ZrO2 in Pca21, +1% biaxial strain in the (010) plane by DFT (r2SCAN) => lattice parameter along the a axis 5.340 Å, lattice parameter b 5.039 Å, unit-cell edge length c 5.148 Å, D_calc 5.908 g/cm³, mean nearest-neighbour distance 2.067 Å, shortest O nearest-neighbour distance 2.035 Å; vs observed: ZrO2 (Pca21): a = 5.26, b = 5.068, c = 5.077 Å (diffraction, on the paper's own axes); unstrained ZrO2 (phase not stated): density 6.1 g/cm³ (structural zirconia ceramic)
ordered Hf0.5Ti0.5B2 in #191, (1+1) SL by hybrid DFT (HSE06) (remark: doubtful: the average over energy may be far from the value at the Fermi level itself, and can even change the other way) => density of states within about 0.4 eV of the Fermi energy 0.104 states/eV per atom
ordered Sn0.25Ge0.75 in #156, -1% strain applied along the [11-20] axis by DFT (r2SCAN) => average lateral strain 0.194 %
delta-AuSn in P63/mmc, +1% uniaxial strain along [11-20], other dimensions held by LDA (VWN) => density of states within about 0.2 eV of the Fermi energy 0.331 states/eV per atom, average Fermi velocity 11.32 10⁵ m/s
AlPS4 in #82 by DFT (r2SCAN) => minimum optical phonon frequency ω_min at the Γ point (imaginary modes negative) 110.6 1/cm
rhombohedral GeTe by DFT (r2SCAN) => V/N 28 A^3/atom; vs observed: GeTe (Fm-3m): volume 27.27 Å³/atom (diffraction)
ZrNiAuAl in #187 by DFT (r2SCAN) => density of states within about 0.2 eV of the Fermi energy 0.453 states/eV per atom
BaCu2In in #166, same cell size and shape as BaPt2In by optB88-vdW => computed band gap 0.0 eV